Calculated properties

We ran r2SCAN meta-GGA on Ti2NiB2 (Cmmm) and found that its E_f is -0.81 eV per atom. When Si3P4 (C2/m) is calculated with r2SCAN meta-GGA, the E_f is -0.12 eV per atom. We ran r2SCAN meta-GGA on MgNi3O6 (Cmmm) (temperature: 300) and found that its lattice thermal conductivity κ_L in the c direction at 300 K from the phonon BTE with the r2SCAN functional is 40.74 W/m·K and its κ_L(isotopically pure)/κ_L(natural) − 1 (r2SCAN, 300 K) is 4.2 %. When monoclinic IrSiS (P2₁/c, monoclinic) is calculated with r2SCAN+rVV10, the E_f is -0.65 eV per atom. When Si2Te3 (P1) (temperature: 300) is calculated with derived from AMSET without the carriers' screening of phonons (r2SCAN's bands fitted to HSE06's, with spin-orbit coupling), and from the phonons' Boltzmann equation (r2SCAN+rVV10), the maximum n-type thermoelectric figure of merit at 900 K (κ_L scaled from 300 K) is 0.9. We ran r2SCAN meta-GGA on Mg3Nb2O8 (C2/m) and found that its volumetric mass density is 4.19 g/cm³, its energy above the lowest-energy combination of other phases is 47 meV per atom and its cohesive energy is 6.08 eV per atom. We ran r2SCAN meta-GGA on orthorhombic ScAlO₃ (Pbcn, orthorhombic) and found that its Debye average elastic wave velocity (v_m) is 4.98 km/s, its max. P-wave velocity V_P over all directions is 8.82 km/s, its minimum acoustic velocity v_min over all propagation directions is 3.85 km/s, its characteristic acoustic impedance of the polycrystalline material is 27.8 MRayl and its minimum lattice thermal conductivity at 300 K (Cahill model) is 1.37 W/m·K. We ran r2SCAN, with independent particles on L12 YIn₃ and found that its extinction coefficient k of the film at 365 nm is 2.95 and its film n at 365 nm is 1.51. When orthorhombic Ca₂Mg₂(CN₂)N₂ (Pnma, orthorhombic) is calculated with HSE06 hybrid DFT, the magnetic moment per atom is 0.00 μB/atom. We ran HSE06 hybrid DFT on monoclinic AgIr₃S₆ (C2/m, monoclinic) and found that its magnetic moment per atom is 0.00 μB/atom. We ran G0W0 with the Bethe-Salpeter equation (from r2SCAN) on orthorhombic CaTi₂O₅ (Cmcm, orthorhombic) and found that its lowest G₀W₀-BSE excitation energy at Q = 0 is 3.88 eV and its calculated electron–hole binding energy counted in the optical gap E_opt is 0.55 eV. We ran r2SCAN+rVV10 on trigonal Rb₃Er₂Cl₉ (P-3m1, trigonal) and found that its bulk modulus is 19 GPa. When orthorhombic Rb₂SiO₃ (Cmcm, orthorhombic) is calculated with r2SCAN meta-GGA, the mean atomic volume is 18.4 A^3/atom. When Rb2SiO3 (P21/c) is measured, the volume is 19.01 Å³/atom (diffraction). When trigonal KYCd₂Te₄ (P-3m1, trigonal) is calculated with r2SCAN+rVV10 for the defects, against the other code's G0W0 band edges, the p-type limit of E_F − E_V(G0W0) is 0.58 eV and the n-type pinning energy below the G0W0 conduction band minimum is 0.09 eV. When the (11-26) surface of TbBiO3 (R3c) is calculated with r2SCAN meta-GGA, the surface energy σ is 0.98 J/m². When tetragonal Hg₂CdZnS₄ (I-4, tetragonal) is calculated with HSE06 hybrid DFT, the calculated band gap E_g is 1.45 eV. When hexagonal K₂HfTe₂Cl (P6₃/mmc, hexagonal) is calculated with r2SCAN+rVV10, the bulk modulus is 35 GPa. We ran r2SCAN meta-GGA on rhombohedral GaSiPN₄ (R-3, rhombohedral) and found that its energy above the lowest-energy combination of other phases is 17 meV per atom and its cohesive energy is 5.13 eV per atom. We ran r2SCAN meta-GGA on a (010) slab of orthorhombic Pt₃Pb₂Sb (Cmcm, orthorhombic) and found that its work function φ is 4.21 eV. We ran G0W0@r2SCAN on lithiated spinel LiCoO₂ and found that its minimum direct band gap E_g (G0W0 on r2SCAN) is 2.93 eV and its r2SCAN-based G0W0 direct–fundamental gap difference is 0.00 eV. When a (10-2) slab of monoclinic Fe₂BeAs₂ (P2₁/m, monoclinic) is calculated with r2SCAN meta-GGA, the work function φ is 4.20 eV. We ran r2SCAN+rVV10 with independent particles and HSE06's gap, at long wavelengths on monoclinic Cu₂HgSiTe₂Se₂ (C2, monoclinic) and found that its IPA birefringence Δn(0) in the static limit is 0.032 and its long-wavelength refractive index (IPA) is 3.25. When monoclinic Pb₂YRuO₆ (C2/m, monoclinic) is calculated with r2SCAN meta-GGA, the E_f is -1.87 eV per atom. When the (13-1) surface of Li10Au3Zn4GaAl2As10 (C2) is calculated with r2SCAN meta-GGA, the surface energy σ is 0.55 J/m².